NdCo2As2 (I4/mmm): theory against experiment

Lattice constant c: expt.: 10.078 Å (295 K, powder X-ray diffraction) | calculated: PBEsol 10.25 Å
Lattice constant a: expt.: 4.006 Å (295 K, powder X-ray diffraction) | calculated: PBEsol 3.94 Å